DFT-r2SCAN run on Na2EuO3 in Cmmm finished: formation energy = -2.07 eV per atom
r2SCAN+U run on Co2O(PO4) in Pnma finished: calculated least direct gap = 1.62 eV
DFT-PBE run on Li10Be2O7 in P-1 finished: volume = 8.3 Å³ per atom
r2SCAN+U run on Al3CrO6 in Cm finished: calculated least direct gap = 3.85 eV
DFT-r2SCAN run on Cs2TlVF6 in Fm-3m, bands: r2scan finished: width W of the frontier d bands = 0.08 eV, strongest hopping in the frontier d bands = 0.008 eV, spread of the frontier d orbitals' levels = 0.00 eV
DFT-r2SCAN run on LiAlH4 in P21/c finished: energy to give off H2 = 0.23 eV per molecule, mass that the first step gives off as H2 = 5.31 %
DFT-r2SCAN run on Ca4LaO(BO3)3 in Cm finished: formation energy = -3.21 eV per atom
DFT-r2SCAN run on Y4NiPbSb3 in Immm finished: magnetic moment = 0.00 μB per atom
r2SCAN+rVV10 run on Th2OSe3 in P-3m1 finished: formation energy = -2.44 eV per atom
DFT-HSE06 run on Na2PbP4O12 in P4/nbm finished: formation energy = -2.21 eV per atom
DFT-PBE run on ScOsSi in P-62m finished: magnetic moment = 0.00 μB per atom
r2SCAN+rVV10 run on Bi2Ge5As2Te11 in R3m finished: calculated band gap = 0.23 eV
r2SCAN+rVV10 run on Cs2Hg3Te4 in Ibam finished: formation energy = -0.61 eV per atom
DFT-r2SCAN run on EuSeO3 in R3m finished: magnetic moment = 1.40 μB per atom
DFT-PBE run on NaOCN in I-4 finished: volume = 18.9 Å³ per atom
DFT-r2SCAN run on ZnCN2 in Fdd2 finished: calculated band gap = 3.93 eV; vs expt.: ZnCN2 (I-42d): band gap 4.32 eV (indirect gap)